formula  symmetry  case  experiment  method  remark  result
Co9Cu5  P3m1  under biaxial strain of -1.6% in the (0001) plane  -  DFT-PBEsol  -  a-axis lattice constant 2.427 Å; c-axis lattice parameter 28.80 Å; calculated density 9.591 g/cm3; mean nearest-neighbour (NN) spacing 2.419 Å; shortest center-to-vertex distance in the Cu coordination polyhedron 2.427 Å; longest Cu bond length in the first coordination shell 2.540 Å
KLaCr2O6  P4/mmm  -  -  DFT (LDA)  -  D(E) averaged from about 0.2 eV below to about 0.2 eV above EF 0.512 states/eV per atom; spin polarization near EF 99.43 %; largest atomic spin magnetic moment 2.017 μ_B
titanium(IV) selenide  P42/nmc  -  TiSe2 (hexagonal, P-3m1): density 5.26 g/cm³  DFT-PBEsol  -  calculated density 5.530 g/cm3; mean nearest-neighbour (NN) spacing 2.548 Å; a-axis lattice constant 4.405 Å; c-axis lattice parameter 6.369 Å; avg. NN distance at the Ti site (8 neighbors) 2.730 Å
InAlSn2O6  R3  under biaxial strain of +0.5% in the (0001) plane  -  DFT-PBEsol  -  out-of-plane strain ε⊥ for the (0001) orientation -0.515 %
TiRh  R-3m  -  TiRh (phase not stated): band gap 0 eV (a metal, no gap)  revPBE  -  calculated band-gap energy 0.00 eV
ZnSiO3  C2/m  -  ZnSiO3 (phase not stated): formation enthalpy -1260 kJ/mol (298 K)  MACE-MPA-0+D3(BJ) (machine-learned potential)  -  formation energy from the elements -2.21 eV atom⁻¹
Si2GeO6  C222  +0.8% [100] uniaxial strain  -  PET-OMat-S+D3(BJ) (machine-learned potential)  -  strain energy Es 0.348 meV per atom; stress along the uniaxial loading direction (positive for tension) 0.936 GPa
CoNiGeSi  P21  under biaxial strain of +1.6% in the (001) plane  -  rVV10  -  D(E) averaged from about 0.2 eV below to about 0.2 eV above EF 0.508 states/eV per atom
hexagonal YAlO3  P63/mmc  -1.6% uniaxial strain along [1-100]  unstrained YAlO3 ((1,0)-type, P63/mmc): a = 3.68, c = 10.52 Å; unstrained YAlO3 (perovskite, Pnma): density 5.37 g/cm³ (single crystal)  DFT (r2SCAN)  -  a-axis lattice constant 3.414 Å; c-axis lattice parameter 11.46 Å; calculated density 4.661 g/cm3; mean nearest-neighbour (NN) spacing 1.925 Å; shortest center-to-vertex distance in the Y coordination polyhedron 2.239 Å; longest Y bond length in the first coordination shell 2.249 Å
V2HfSi  Fm-3m  -  -  DFT-PBE  doubtful  mean atomic volume 14.8 A^3/atom
Tb2BiO2  I4/mmm  under biaxial strain of +3% in the (100) plane  -  DFT-PBE  -  D(E) averaged from about 0.2 eV below to about 0.2 eV above EF 1.722 states/eV per atom; spin polarization near EF -92.66 %; largest atomic spin magnetic moment 5.738 μ_B; average in-plane stress (σxx + σyy)/2 (tensile > 0) 2.498 GPa
willemite-II trisilicon tetranitride  -  -  Si3N4 (amorphous): band gap 5.0 eV (stoichiometric)  PW91  -  calculated band-gap energy 4.13 eV
rhombohedral bismuth iron oxide  -  -  volume 12.36 Å³/atom (296 K, diffraction)  DFT-PBE  -  mean atomic volume 12.8 A^3/atom
TiAlN2  P3m1  -  -  DFT-PBEsol  without LO-TO splitting  maximum zone-center phonon frequency (no LO-TO splitting) 754 1/cm
brucite MgH2O2  -  strained +4.5% in shear between [0001] and [1-100]  -  PBE+D3(BJ)  -  mean nearest-neighbour (NN) spacing 1.195 Å; shortest center-to-vertex distance in the Mg coordination polyhedron 2.092 Å; longest Mg bond length in the first coordination shell 2.101 Å
SrCaHf2O6  P4/mmm  -  -  MACE-MPA-0 (machine-learned potential)  -  Hill-averaged shear modulus GH 89.06 GPa; polycrystalline Young's modulus (Hill) 226.9 GPa; elastic tensor component C11 339.9 GPa; elastic tensor component C12 81.91 GPa; elastic tensor component C13 80.10 GPa; elastic tensor component C33 341.8 GPa
PtPd2NiGe4  Pm  -  -  DFT-PBE  -  a-axis lattice constant 5.685 Å; b-axis length 3.635 Å; c-axis lattice parameter 6.192 Å; calculated density 9.825 g/cm3; mean nearest-neighbour (NN) spacing 2.470 Å; β (conventional cell) 90.04 °
NaLiNb2Se6  R32  -  -  PW91  doubtful  D(E) averaged from about 0.2 eV below to about 0.2 eV above EF 0.210 states/eV per atom
Mg3FeSi2O8  Pmc21  under biaxial strain of +1% in the (001) plane  -  DFT-PBEsol  -  largest atomic spin magnetic moment 3.573 μ_B; strain energy Es 1.613 meV per atom; average in-plane stress (σxx + σyy)/2 (tensile > 0) 2.698 GPa
YInN2  P4/mmm  under uniaxial strain of +2% in the [110] direction, other dimensions fixed  -  DFT-PBE  -  strain energy Es 3.928 meV per atom; stress along the uniaxial loading direction (positive for tension) 4.783 GPa
Ga3Al2As2Sb3  R3m  -  -  PBE+D3  -  formation energy from the elements -0.26 eV atom⁻¹
LiCa3MgB3N6  R-3m  under biaxial strain of +3.6% in the (0001) plane  -  BLYP  -  calculated minimum direct band gap 2.437 eV
Na2ZrMoO6  R3  -  -  hybrid DFT (HSE06)  -  calculated minimum direct band gap 3.327 eV
PbCd3Te4  R3m  -  -  DFT (LDA)  -  hole effective mass (harmonic mean over directions) 0.516 m0
K3NiO3  C2/m  -  -  PBE+U  -  mean atomic volume 18.1 A^3/atom
Ba2CaTi3O9  Amm2  -  -  MACE-MPA-0+D3(BJ) (machine-learned potential)  -  mean atomic volume 12.6 A^3/atom
CoNiCuAl  P4mm  -  -  LAK  -  magnetic moment 0.51 μB/atom
Hf3Co4Ni2Si6  F222  +1% (001) biaxial strain, out-of-plane dimension fixed  -  DFT-PBE  -  calculated band-gap energy 0.00 eV
Cd7SSe6  Imm2  -  -  PBE+D3(BJ)  -  formation energy from the elements -0.56 eV atom⁻¹
ordered Ga0.5In0.5N  P4/mmm  keeping the ScInN2 lattice  -  DFT-PBEsol  -  bulk modulus B 140 GPa
W6PtAl  Pm-3  -  -  MACE-MPA-0 (machine-learned potential)  -  minimum optical phonon frequency ω_min at the Γ point (imaginary modes negative) 76.95 1/cm
Cd3ZnSe4  P3m1  -  -  DFT-PBE  -  formation energy from the elements -0.62 eV atom⁻¹